crystal; symmetry; method; remark; formation energy per atom [eV atom⁻¹]; observed
Mn2CoMoO6; R3; DFT-PBEsol; -; -1.53; -
CdMg2Se4Zn; Cm, monoclinic; r2SCAN-L; -; -1.06; -
F6PdRu; R-3, rhombohedral; DFT-r2SCAN; -; -1.77; -
AgAuCuSbSe4; I-4, tetragonal; PBEsol+D3; doubtful: it includes the strain energy of another functional's geometry; 0.01; -
PbSSe2Sn2; P-3m1, trigonal; DFT-r2SCAN; -; -0.49; -
BP; P6_3/mmc, hexagonal; PET-OMat-S (machine-learned potential); -; 0.81; BP (phase not stated): formation enthalpy -27.6 kcal/mol (298 K, crystalline, fluorine bomb calorimetry)
Ag2ScInS4; I-4; WC; -; -0.84; -
Pt4S3Se5; P3m1, trigonal; DFT-r2SCAN; doubtful: it includes the strain energy of another functional's geometry; -0.44; -
Al6NiRu5; P4/mmm, tetragonal; MS0; doubtful: it includes the strain energy of another functional's geometry; -0.76; -
CaHInSn; P3m1, trigonal; DFT (LDA); -; -0.38; -
LiMoNaSe4; I-4, tetragonal; DFT-r2SCAN; -; -0.75; -
Ta2W3Ti4; P-3m1; AM05; -; 0.07; -
Ca2CuNPt; P4/mmm, tetragonal; mBEEF; -; -0.64; -
AlGaN6Y4; C2/m, monoclinic; DFT-PBEsol; -; -1.29; -
TaNbN; P4/nmm; TPSS; -; -0.73; -
C2GeSnTi4; P-6m2, hexagonal; SCAN; doubtful: it includes the strain energy of another functional's geometry; -0.89; -
As2Bi2CdHg; Pm, monoclinic; PET-OMat-S (machine-learned potential); -; 0.07; -
Al3Ir2La; P6/mmm, hexagonal; BLYP; doubtful: it includes the strain energy of another functional's geometry; -0.83; -
RaCd2Bi2; P-3m1; DFT-HSE06; -; -0.50; -
InGa5NPAs4; Pmm2; DFT-r2SCAN; -; -0.39; -
Cl4InNa; I-4, tetragonal; RPA@r2SCAN; -; -1.52; -
Hg6SSeTe4; C2, monoclinic; rVV10; doubtful: it includes the strain energy of another functional's geometry; -0.05; -
FeC2N2S2; P-1; DFT-HSE06; doubtful: it includes the strain energy of another functional's geometry; 0.15; -
Au2InAl3; P-4m2; MACE-MPA-0 (machine-learned potential); -; -0.33; -
BaSrMg4; F-43m; DFT (LDA); -; -0.11; -
MnRhSnTi; F-43m, cubic; SCAN; -; -0.53; -
ScGaB2N4; Cmmm; AM05; doubtful: it includes the strain energy of another functional's geometry; 0.31; -
K3Cu3P2; R-3m; MACE-MPA-0 (machine-learned potential); -; -0.33; -
MgO6V2; C2/m, monoclinic; DFT-r2SCAN; -; -2.66; formation enthalpy -2200 kJ/mol, or -2.534 eV/atom (298 K, Kubaschewski's thermochemical tables)
In3AlAs2Bi2; P3m1; vdW-DF-cx; doubtful: it includes the strain energy of another functional's geometry; 0.00; -
AgAlO4Si; I-4, tetragonal; DFT-PBEsol; -; -2.32; -
Hf2Ru; P4/mmm, tetragonal; DFT-HSE06; doubtful: it includes the strain energy of another functional's geometry; -0.60; -